{"compound": "Ta2Co", "space_group": "I4/mcm, #140", "method": "DFT-r2SCAN", "lattice constant a [Å]": 6.080, "lattice constant c [Å]": 4.965, "density [g/cm³]": 15.23, "mean distance to the nearest neighbour [Å]": 2.559, "experiment": "a = 6.116, c = 4.969 Å (diffraction)"}